alpha-Ta; r2SCAN+SOC; average volume per atom: 18.1 A^3/atom; vs experiment: volume = 18.06 Å³/atom (diffraction)